First-principles data

Compound	Space group	System	Theory	Remark	Result	measured
B5P4Sb	Imm2	-	DFT (LDA)	doubtful	hole effective mass mh* harmonically averaged over directions 0.351 m_e	-
Li3BaSr2P3	No. 155	-	GAM	-	elastic Debye temperature θD 303.6 K	-
Li2BaSrAs2	No. 164	-	DFT-HSE06	-	theoretical VBM–CBM gap 1.6 eV	-
InAlBAs3	No. 8	-	DFT-PBEsol	-	formation enthalpy -0.1 eV/atom	-
Cs2KMoBrF5	No. 107	biaxially strained by -3% in the (001) plane	PBEsol+SOC	-	magnetic moment per atom 0.3 μB/atom	-
LaAuPdGe2	No. 119	-	r²SCAN-L	-	DOS within ~0.2 eV of EF 0.380 states/eV per atom	-
LuZnPO	No. 166	lattice parameters set to LaZnPO values	DFT-PBEsol	doubtful	average high-frequency dielectric constant 9.163; orientationally averaged refractive index in the long-wavelength limit 3.027	-
TaPtCuAl	F-43m	-	DFT-r2SCAN	-	formation enthalpy -0.4 eV/atom	-
LaFe2C2	I4/mmm	+3% biaxial strain in the (001) plane	DFT-HSE06	without LO-TO splitting	maximum zone-center phonon frequency (no LO-TO splitting) 583 cm-1	-
ScHfRhZn	P4mm	-	DFT-PBEsol	-	formation enthalpy -0.6 eV/atom	-
CdMn2TiO6	R3	-	DFT-PBEsol	-	elastic Debye temperature θD 492.7 K	-
chalcopyrite CuTlTe2	-	-	DFT-r2SCAN	-	V/N 31 A^3/atom	-
MgZn3Se4	No. 115	-	G0W0+BSE	-	refractive index at 589 nm including excitonic effects 2.590	-
MgZnGeSe4	No. 82	-	DSH	-	theoretical VBM–CBM gap 3.4 eV	-
Ag2CoSnS4	I-42m	-	PET-OMat-S (machine-learned potential)	not the ground state	lowest zone-centre optic mode frequency (negative when imaginary) 50.35 cm-1	-
Sc3C2	No. 166	-	SevenNet-0 (machine-learned potential)	-	modulus of rigidity (Hill average) 35.90 GPa; Young's modulus E in the Hill approximation 89.67 GPa; elastic stiffness constant C11 192.1 GPa; elastic stiffness constant C12 58.69 GPa; elastic stiffness constant C13 22.92 GPa; elastic stiffness constant C33 54.41 GPa	-
Ni3AgAu2In6	No. 148	-	PET-OMat-S (machine-learned potential)	-	modulus of rigidity (Hill average) 22.24 GPa; Young's modulus E in the Hill approximation 60.59 GPa; highest zone-center phonon frequency of the computed cell 202.4 cm-1; mixing energy relative to NiAuIn2 and NiAgIn2 in the P-3m1 structure 1.894 meV atom⁻¹; polycrystalline Poisson's ratio ν (Hill average) 0.362; polycrystalline longitudinal sound velocity 3.344 km s⁻¹	-
Mg3BN3	No. 123	biaxially strained by -2% in the (001) plane	rVV10	-	theoretical Eg (direct) 0.632 eV	-
CaNi4O8	No. 166	uniaxial strain ∥ [0001]: -1%	DFT-PBEsol	-	magnetic moment per atom 0.1 μB/atom	-
ZrVSi2O7	No. 5	-	DFT-PBEsol	-	V/N 12 A^3/atom	-
InGa3PAs3	No. 160	uniaxial strain ∥ [1-100]: +2%	r²SCANh	-	V/N 24 A^3/atom	-
Ga3Al2P2Sb3	No. 160	-	DFT-HSE06	-	lowest zone-centre optic mode frequency (negative when imaginary) 38.71 cm-1	-
ScGe2SbSeS4	No. 8	-	DFT-PBEsol	-	formation enthalpy -0.7 eV/atom	-
chalcopyrite AgInSe2	I-42d	-	DFT-HSE06	-	theoretical VBM–CBM gap 1.0 eV	band gap = 1.23 eV (chalcopyrite, 200 K, optical absorption)
Ba2OsBiO6	No. 148	uniaxial strain ∥ [1-100]: -1.5%	DFT-PBEsol	not the ground state; doubtful: the cells may differ in a second way, such as a distortion that only some of them made, so their differences needn't come from the stated change	V/N 15 A^3/atom	-
Mg3Cu3S4Te2	No. 156	-	r²SCAN+SOC	-	DOS within ~0.4 eV of EF 0.574 states/eV per atom	-
SO2	No. 40	-	AFQMC	-	cohesive energy Ec 3.710 eV/atom	-
NbAl	No. 227	lattice parameters set to WAl values	DFT (LDA)	doubtful	average Fermi velocity 4.096 10⁵ m/s	-
Ag2AuTlTiSe4	No. 111	-	HSE12	-	elastic stiffness constant C13 25.67 GPa; elastic stiffness constant C33 53.61 GPa; elastic stiffness constant C44 4.06 GPa; polycrystalline Poisson's ratio ν (Hill average) 0.426; polycrystalline longitudinal sound velocity 2.554 km s⁻¹; transverse sound velocity vt of the polycrystalline aggregate 0.917 km s⁻¹	-
Y2Au2Zn	No. 65	-	DFT-PBEsol	-	lowest zone-centre optic mode frequency (negative when imaginary) 58.28 cm-1	-
K2MgC2O6	No. 166	-	optB88-vdW	-	formation enthalpy -2.2 eV/atom	-
Ti4VIr3	No. 139	-	DFT-r2SCAN	-	DOS within ~0.2 eV of EF 0.429 states/eV per atom	-